- Al₃Pd₂Ca in #191: DFT-r2SCAN volume 18 Å³ per atom
- CrSeCl in Pmmn: r2SCAN+rVV10 volume 21 Å³ per atom
- zinc-blende indium phosphide, spin-restricted: DFT-r2SCAN volume 26 Å³ per atom [measured: InP (F-43m): volume = 25.27 Å³/atom (diffraction)]
- TaCu₃Te₂Se₂ in #35: r2SCAN+rVV10 volume 24 Å³ per atom